Simulation summary

| Compound | Space group | Theory | Volume [Å³/atom] | experiment |
|---|---|---|---|---|
| monoclinic ZnPbP8 | P21/m | DFT (r2SCAN) | 21.4 | - |
| PbCu2GeS4 | I-42m | hybrid DFT (HSE06) | 21.3 | - |
| hexagonal ScSiB | P-6m2 | r²SCAN+rVV10 | 12.9 | - |
| trigonal BiScCl6 | P-31c | DFT (r2SCAN) | 30.6 | - |
| trigonal La2AcPo3 | P-3m1 | DFT (r2SCAN) | 37.9 | - |
| monoclinic KBi(CO3)2 | P21 | rev-vdW-DF2 | 13.4 | - |
| K2Se3 | Cmc21 | r²SCAN+rVV10 | 29.9 | volume 30.89 Å³/atom (diffraction) |
| MAX-phase Mo2GaC | - | DFT (PBEsol) | 13.0 | - |
| rhombohedral ordered Rb0.75Li0.25F | R-3c | DFT (r2SCAN) | 19.4 | - |
| CdZnInSbTe2 | Cm | r²SCAN+rVV10 | 32.5 | - |
| hexagonal RuOsB4 | P-6m2 | DFT (r2SCAN) | 9.0 | - |
| monoclinic NaVO3 | Cc | DFT (r2SCAN) | 10.9 | NaVO3 (Pnma): volume 13.85 Å³/atom (diffraction) |
| orthorhombic Pd2CuZn2Al | P212121 | DFT (r2SCAN) | 13.7 | - |
| tetragonal Ba4Pb2Ti4SnNb4O24 | P-42m | DFT (r2SCAN) | 13.2 | - |
| orthorhombic Ta6Te5 | Cmcm | rev-vdW-DF2 | 27.3 | - |
| monoclinic ordered Ba0.5Ca0.5N2 | C2/m | DFT (LDA) | 14.3 | - |
| Fe7TaO12 | Cc | DFT (r2SCAN) | 10.4 | - |
| PbTa2O6 | P4/mmm | DFT (r2SCAN) | 13.8 | - |
| orthorhombic MgSn2O5 | Cmc21 | hybrid DFT (HSE06) | 12.9 | - |
| orthorhombic Sr2PbTi4SnO12 | Imm2 | DFT (r2SCAN) | 13.2 | - |
| MgWO4 | C2 | r²SCANh | 12.6 | MgWO4 (P2/c): volume 10.98 Å³/atom (diffraction) |
| tetragonal CuZn2Al | P4mm | DFT (PBEsol) | 13.7 | - |
| hexagonal TiOsP | P-62m | r²SCAN+rVV10 | 13.7 | - |
| orthorhombic Si10C9 | C222 | DFT (r2SCAN) | 10.9 | - |